Computed values

At the DFT-HSE06 level, Sc2AsS in R-3m, rhombohedral shows a N(E) within ~0.2 eV of E_F of 0.303 states/eV per atom and a Fermi-surface average of v_F of 7.537 10⁵ m/s. According to rev-vdW-DF2, GeSSe in P21/m, monoclinic has a mean atomic volume of 21.7 Å3/atom. At the DFT-r2SCAN level, Ca2MgBiAs in Cmc21 shows a Hill-averaged shear modulus G_H of 28.14 GPa, an isotropic Young's modulus in the Voigt–Reuss–Hill (VRH) scheme of 68.79 GPa, a ν_H of 0.222, a v_L (polycrystal) of 4.128 km/s and an aggregate shear-wave velocity V_S of 2.467 km/s. At the DFT-HSE06 level, TaW5 intermetallic in Cmmm, orthorhombic (at p = 1.5 GPa) shows a mean atomic volume of 16.0 Å3/atom. At the DFT-PBEsol level, InAl4PAs4 in Cm, monoclinic shows a directional harmonic mean hole mass ⟨1/m_h*⟩⁻¹ of 0.242 m_0. At the DFT-r2SCAN level, Cu2CdGeS2Te2 in Fmm2, orthorhombic shows a mean atomic volume of 24.0 Å3/atom. At the DFT-PBEsol level, Mg4ZnSSeTe3 in Cm (remark: without LO-TO splitting) shows a top zone-centre optical mode of 337 cm-1. At the PBEsol+DMFT level, Lu2PdAg in P4/mmm (+0.5% uniaxial strain along [110]) shows a computed band-gap energy of 0.00 eV. At the DFT-PBEsol level, AuPd2In intermetallic in I4/mmm, tetragonal shows a mean atomic volume of 16.3 Å3/atom. According to DFT-r2SCAN, tin sulfide (SnS2) in Pbca, orthorhombic has a mean atomic volume of 21.9 Å3/atom. According to SevenNet-l3i5 (machine-learned potential), barium palladium tin silicide (BaPdSnSi2) in I4mm, tetragonal has an E_f of -0.50 eV atom⁻¹. According to AM05, tin silicide (Sn5Si) in P-62m, hexagonal has a mean atomic volume of 24.3 Å3/atom. According to DFT-HSE06, Ag8CuNi intermetallic in Cmmm, orthorhombic has a N(E) within ~0.2 eV of E_F of 0.239 states/eV per atom. At the vdW-DF3-opt2 level, Zn3Al intermetallic in Pm-3m, cubic shows a mean atomic volume of 15.0 Å3/atom. At the DFT-PBEsol level, KNO3 in R3m, rhombohedral (-0.5% isotropic strain within the (10-10) plane) shows a mean atomic volume of 15.2 Å3/atom. In experiments on unstrained KNO3 (R3m), the volume is 15.53 Å³/atom (298 K, diffraction). At the PET-OMAD-S (machine-learned potential) level, CuIn2AsSe2 in I-4m2 shows an E_f of -0.33 eV atom⁻¹.